Formula  Space group  System  Method  Remark  Calculated energy gap [eV]  lab value
calciotantite (Ta₄CaO₁₁)  -  structure relaxed at the r²SCAN level  G₀W₀@HSE06  -  5.87  band gap = 4.4 eV (powder)
cubic perovskite barium zirconate  -  -  B3LYP  -  5.02  band gap = 5.3 eV (cubic perovskite)
CsGeI3  R3m  -  PBE+D3  -  0.71  band gap = 1.63 eV
zinc blende silver iodide  -  -  HSE06, corrected for spin-orbit coupling  -  2.23  band gap = 2.82 eV (sphalerite, 300 K, direct)
heptachromium tricarbide  Pnma  -  HSE06+D3  -  0.00  Cr7C3 (phase not stated): band gap = 0 eV (metallic, no gap)
α-iron(III) oxide  R-3c  -  HSE06  -  3.42  band gap = 2.0 eV (hematite (corundum type), literature experiment)
monazite-type lead chromate  -  structure relaxed at the r²SCAN level  HISS  -  3.22  band gap = 2.3 eV
alpha-bismuth(III) oxide  P2₁/c  structure relaxed at the r²SCAN level  QSGW  -  4.40  band gap = 2.8 eV (approximate)
demicheleite-(Br) (bismuth sulfobromide)  Pnma  after r2SCAN+rVV10 structural relaxation  r2SCAN0  -  3.55  band gap = 1.95 eV (experimental value quoted from Springer Materials)
Eu3Sb4S9  Pnma  -  r2SCAN0  -  1.74  -
CsGeB₃O₇  Pna2₁  structure relaxed at the r²SCAN level  HSE06 with spin-orbit coupling  -  6.72  band gap = 5.76 eV
BiAgP₂Se₆  R-3  after r2SCAN+rVV10 structural relaxation  QSGW  -  2.49  band gap = 1.4 eV (powder, 295 K, diffuse reflectance)
AgIO3  Pca21  on the r2SCAN+rVV10 structure  TASK  -  3.39  band gap = 3.4 eV (approximate value)
stibnite (antimony sulfide)  -  -  HSE06  -  1.93  band gap = 1.7 eV (orthorhombic, 300 K)
Cu₂PbO₂  C2/c  structure relaxed at the r²SCAN level  TASK  -  1.32  band gap = 1.7 eV (powder, optical measurement)
cadmium indium sulfide  Fd-3m  structure relaxed at the r²SCAN level  HISS  -  2.76  band gap = 2.28 eV (spinel, 300 K, indirect, allowed, optical)
praseodymium aluminate  R-3c  -  PBE0  4f levels left out  6.28  -
LiZnPO4  Cc  -  HSE06  -  6.26  -
kesterite-type copper zinc germanium selenide  -  -  PBE+D3  -  0.00  band gap = 1.38 eV (powder, diffuse reflectance)
Tl₂TeI₆  P2₁/c  after r2SCAN+rVV10 structural relaxation  DD-RSH-CAM with spin-orbit coupling  -  2.16  optical gap = 1.47 eV (optical)
orthorhombic perovskite neodymium gallate  -  -  r2SCAN+D3  4f levels left out  4.68  band gap = 3.8 eV (single crystal)
ZnLi₂Ge  F-43m  structure relaxed at the r²SCAN level  an optimally tuned hybrid with spin-orbit coupling  -  0.18  -
Cs₅P₅Se₁₂  P-4  -  HSE06+D3  -  2.20  optical gap = 2.17 eV (approximate absorption edge)
wurtzite cadmium selenide  P6₃mc  -  PBE+D3  -  0.63  band gap = 1.7 eV (300 K)